First-principles data

Calculations on Ba$_2$CN$_2$BrI [Cm, monoclinic] with HSE06 hybrid DFT yield a calculated largest energy gap near the Fermi level of 4.920 eV and a calculated energy separation between the highest filled and lowest empty states of 4.920 eV. With HSE06 hybrid DFT, we obtain for a neutral Pb vacancy defect (site 2 of 2) in Pb$_2$InLiO$_6$ [R3, rhombohedral] (30-atom host supercell) a calculated largest energy gap near the Fermi level of 0.232 eV, a calculated energy separation between the highest filled and lowest empty states of 0.000 eV, a net spin magnetization integrated over the cell of 4 μB and a maximum local spin moment of 0.751 μB. Calculations on ZnGeSn$_2$O$_6$ [R3, rhombohedral] with DD-PBE0 yield a calculated largest energy gap near the Fermi level of 2.349 eV and a calculated energy separation between the highest filled and lowest empty states of 2.349 eV. Measurements on Ag2GeS3 (Cmc21) find a band gap of 1.98 eV (optical absorption edge). Calculations on Ag2GeS3 [Cm] with DD-RSH-CAM yield a calculated largest energy gap near the Fermi level of 2.189 eV and a calculated energy separation between the highest filled and lowest empty states of 2.189 eV. When W2BiCuO8 (P1) is measured, the band gap is 1.8 eV (powder, UV-visible absorption). With r2SCAN meta-GGA, we obtain for W$_2$BiCuO$_8$ [P1, triclinic] a calculated largest energy gap near the Fermi level of 1.322 eV and a calculated energy separation between the highest filled and lowest empty states of 1.322 eV. Calculations on HgCdSeTe [R3m, rhombohedral] with N12-SX yield a calculated largest energy gap near the Fermi level of 0.261 eV and a calculated energy separation between the highest filled and lowest empty states of 0.261 eV. Calculations on P replacing N (5-fold site) in Sr$_3$Li$_4$Ge$_2$N$_6$ [C2/m, monoclinic] (sublattice concentration 1/18) with GGA-PBEsol yield a calculated largest energy gap near the Fermi level of 2.025 eV and a calculated energy separation between the highest filled and lowest empty states of 2.025 eV. With DD-RSH-CAM, we obtain for Zn substituting for B in GaAlBN3 [P21] (1 in 6) a calculated largest energy gap near the Fermi level of 4.324 eV, a calculated energy separation between the highest filled and lowest empty states of 0.000 eV, a net spin magnetization integrated over the cell of 1 μB and a maximum local spin moment of 0.286 μB. Calculations on ZrV$_2$MnO$_6$ [R3, rhombohedral] with HSE06 hybrid DFT (remark: doubtful) yield a calculated largest energy gap near the Fermi level of 2.158 eV. With DD-r2SCANH, we obtain for a neutral O vacancy defect (site 2 of 8) in Zn$_7$MgO$_8$ [R3m, rhombohedral] (48-atom host supercell) a calculated largest energy gap near the Fermi level of 2.760 eV and a calculated energy separation between the highest filled and lowest empty states of 2.760 eV. In the lab, undoped In2S3 (beta, tetragonal, I41/amd) shows a band gap of 2.0 eV (single crystal, optical absorption). Calculations on As replacing In in corundum-type In$_2$S$_3$ (sublattice concentration 1/12) with GGA-PBEsol yield a calculated largest energy gap near the Fermi level of 0.761 eV and a calculated energy separation between the highest filled and lowest empty states of 0.761 eV. When undoped Zn2GeO4 (willemite, R-3) is measured, the band gap is 4.6 eV. Calculations on Si replacing Ge in Zn$_2$GeO$_4$ [I4$_1$/amd, tetragonal] (sublattice concentration 1/4) with GGA-PBEsol yield a calculated largest energy gap near the Fermi level of 1.613 eV and a calculated energy separation between the highest filled and lowest empty states of 1.613 eV. Calculations on Mg11MnB4N12 [Amm2] (far pair) with HSE06 hybrid DFT yield a calculated largest energy gap near the Fermi level of 1.364 eV, a calculated energy separation between the highest filled and lowest empty states of 1.364 eV, a net spin magnetization integrated over the cell of 10 μB and a maximum local spin moment of 4.093 μB. Calculations on a neutral H interstitial in Ca2AuO2Br [R-3m] (24-atom cell) with DFT-LDA yield a calculated largest energy gap near the Fermi level of 0.955 eV and a calculated energy separation between the highest filled and lowest empty states of 0.000 eV. With HSE06 hybrid DFT, we obtain for Ag replacing Sn (3-fold site) in Sn$_2$Ge$_4$SeTe$_5$ [P3m1, trigonal] (sublattice concentration 1/6) a calculated largest energy gap near the Fermi level of 0.268 eV and a calculated energy separation between the highest filled and lowest empty states of 0.000 eV. With HSE06 hybrid DFT, we obtain for MnSrBaO$_4$ [I4mm, tetragonal] a calculated largest energy gap near the Fermi level of 2.070 eV, a calculated energy separation between the highest filled and lowest empty states of 2.070 eV and a maximum local spin moment of 2.745 μB. With GGA-PBEsol, we obtain for Pb substituting for In in InAl2Sb3 [Cc] (1 in 6) a calculated largest energy gap near the Fermi level of 0.243 eV and a calculated energy separation between the highest filled and lowest empty states of 0.000 eV. With DD-RSH-CAM, we obtain for TiZrHf$_2$O$_8$ [C2/m, monoclinic] a calculated largest energy gap near the Fermi level of 5.255 eV and a calculated energy separation between the highest filled and lowest empty states of 5.255 eV. With HISS, we obtain for Te replacing Se (site 1 of 3) in Hg$_2$Cd$_2$SSe$_3$ [Pm, monoclinic] (sublattice concentration 1/12) a calculated largest energy gap near the Fermi level of 0.967 eV and a calculated energy separation between the highest filled and lowest empty states of 0.967 eV. As measured, SiC (R3m) has a band gap of 3.0 eV (15R, indirect). Calculations on 15R-SiC with GGA-PBEsol yield a calculated largest energy gap near the Fermi level of 1.844 eV and a calculated energy separation between the highest filled and lowest empty states of 1.844 eV. With HSE06 hybrid DFT, we obtain for the neutral Li interstitial in ZnRa$_2$TeO$_6$ [Fm$\bar{3}$m, cubic] (30-atom host supercell) a calculated largest energy gap near the Fermi level of 1.808 eV and a calculated energy separation between the highest filled and lowest empty states of 0.000 eV. Calculations on Bi replacing Mg (site 2 of 2) in Zn$_3$Mg$_2$SSe$_4$ [R3m, rhombohedral] (sublattice concentration 1/8) with HSEsol yield a calculated largest energy gap near the Fermi level of 1.697 eV, a calculated energy separation between the highest filled and lowest empty states of 0.000 eV, a net spin magnetization integrated over the cell of 1 μB and a maximum local spin moment of 0.287 μB. With M06-SX, we obtain for Ba$_2$SeTe [P4/mmm, tetragonal] a calculated largest energy gap near the Fermi level of 2.564 eV and a calculated energy separation between the highest filled and lowest empty states of 2.564 eV. With DFT-LDA, we obtain for Ge substituting for In (site 3 of 4) in In4TeS3 [Pm] (6.25% Ge) (remark: doubtful: the moment doesn't fit the electron count, so bands are partly filled on this k-mesh) a calculated largest energy gap near the Fermi level of 0.415 eV and a calculated energy separation between the highest filled and lowest empty states of 0.000 eV. With HSE06 hybrid DFT, we obtain for Re replacing Ru (next to 5 As and 1 P) in Ru$_2$As$_3$P [Pm, monoclinic] (sublattice concentration 1/8) (remark: doubtful) a calculated largest energy gap near the Fermi level of 0.279 eV. Calculations on a neutral Li interstitial in BaMnS2O8 [P321] (36-atom cell) with HSE06 hybrid DFT (remark: doubtful: the moment doesn't fit the electron count, so bands are partly filled on this k-mesh) yield a calculated largest energy gap near the Fermi level of 5.472 eV, a calculated energy separation between the highest filled and lowest empty states of 0.000 eV, a net spin magnetization integrated over the cell of 14.25 μB and a maximum local spin moment of 4.431 μB. With HSE06 hybrid DFT, we obtain for a neutral Zn vacancy defect (site 5 of 5) in Zn$_5$CdSSe$_5$ [Cm, monoclinic] (36-atom host supercell) a calculated largest energy gap near the Fermi level of 1.916 eV. Experiment gives undoped V2Zn3O8 (Cmce) a band gap of 2.96 eV (powder, UV-vis absorption edge with integrating sphere). With HSE06 hybrid DFT, we obtain for Co replacing vanadium in alpha-V$_2$Zn$_3$O$_8$ (sublattice concentration 1/4) (remark: doubtful) a calculated largest energy gap near the Fermi level of 1.269 eV. In the lab, undoped MoCaO4 (tetragonal scheelite, I41/a) shows a band gap of 3.79 eV (powder, UV-vis diffuse reflectance). With DD-r2SCANH, we obtain for Ti replacing Mo in scheelite-type MoCaO$_4$ [I4$_1$/a, tetragonal] (sublattice concentration 1/8) (remark: doubtful: the run may have ended in a false, metastable or unconverged electronic or spin state) a calculated largest energy gap near the Fermi level of 3.154 eV, a calculated energy separation between the highest filled and lowest empty states of 0.000 eV and a maximum local spin moment of 0.462 μB. Calculations on Zn replacing Cd (site 4 of 4) in HgCd$_4$SeTe$_4$ [Cm, monoclinic] (sublattice concentration 1/12) with HSE06 hybrid DFT yield a calculated largest energy gap near the Fermi level of 0.824 eV and a calculated energy separation between the highest filled and lowest empty states of 0.824 eV. Calculations on I substituting for Se in SrGa2Se2Te2 [Cccm] (1 in 8) with MGGAC yield a calculated largest energy gap near the Fermi level of 1.716 eV and a calculated energy separation between the highest filled and lowest empty states of 0.000 eV. Calculations on NbCu$_3$S$_2$Te$_2$ [Cmm2, orthorhombic] with GGA-PBEsol yield a calculated largest energy gap near the Fermi level of 0.959 eV and a calculated energy separation between the highest filled and lowest empty states of 0.959 eV.